Calculated properties

| formula | space group | system | functional | remark | ionization potential [eV] | experimental value |
|---|---|---|---|---|---|---|
| ScHfTaO6 | P42nm | (100) slab, film thickness 9.6 Å | GGA-PBEsol | - | 7.80 | - |
| FeTeO3F | P21/c | (001) surface, 6.2 Å film | GGA-PBEsol | not the ground state | 5.20 | - |
| CaThBr6 | Pmma | sheet, 2 layers | HSEsol+SOC | doubtful: the cell may not be fully relaxed | 7.14 | - |
| LiCaGaF6 | P312 | (11-20) slab, film thickness 5.1 Å | PBEsol+D3(BJ) | - | 8.37 | - |
| SrSnO3 | R-3c | (11-20) slab, film thickness 5.8 Å | HSE | - | 6.51 | SrSnO3 (Pnma): ionisation energy = 8.024 eV (film, 11 nm, in situ UPS) |
| TlMnCl3 | Pnma | (001) slab, film thickness 14.4 Å | r²SCAN | - | 5.98 | - |
| CaBiO2I | Cmcm | (110) slab, film thickness 5.2 Å | r²SCAN+rVV10 | - | 5.42 | - |
| Ruddlesden-Popper Sr2TiO4 | I4/mmm | (100) surface, 5.8 Å film | MS-B86bl | - | 3.56 | - |
| Sn2Se3 | Pnma | (010) slab, film thickness 4.0 Å | GGA-PBEsol | - | 5.61 | - |
| Y3Sc2InN6 | C2/m | (100) surface, 10.0 Å film | TM | - | 3.22 | - |
| ordered Ga0.2Al0.8P0.8As0.2 | Cm | (010) slab, film thickness 5.8 Å | HSE | - | 6.01 | - |
| Ba2CdP2 | Cmc21 | (100) slab, film thickness 6.7 Å | GGA-PBEsol | - | 3.43 | - |
| ordered In0.5Al0.5P | I-42d | (110) slab, film thickness 4.0 Å | WC | - | 5.70 | - |
| ordered Cs0.5Rb0.5Au | Amm2 | (110) slab, film thickness 12.1 Å | revTPSS | - | 2.82 | - |
| NaN3 | R-3m | (10-10) slab, film thickness 6.3 Å | HSE12s | - | 6.06 | - |
| CoPTe | P21/c | (010) slab, film thickness 14.4 Å | r²SCAN+rVV10 | - | 4.85 | - |
| YH2Cl | P6/mmm | (11-20) slab, film thickness 11.4 Å | r²SCAN | - | 5.01 | - |
| YI3 | R-3 | sheet, 1 layer | HSE12s | - | 7.33 | - |
| ScInGa2N4 | C2/m | (010) surface, 6.3 Å film | HSE03 | - | 4.73 | - |
| ordered Mg0.5Cd0.5Te | Pmc21 | (110) slab, film thickness 7.9 Å | HSE12s | - | 6.12 | - |
| Sr2YSbO6 | R-3 | (11-20) surface, 11.7 Å film | HISS | - | 7.19 | - |
| Mg2STe | R3m | (11-20) surface, 12.8 Å film | r²SCAN | - | 5.79 | - |
| MgBi2F12 | P-1 | 2D form, 1 layer thick | HSE12s | - | 12.85 | - |
| AlCl3 | - | Al-site Pb (Pb_Al) in a sheet, 1 out of 8 | r²SCAN | - | 7.03 | - |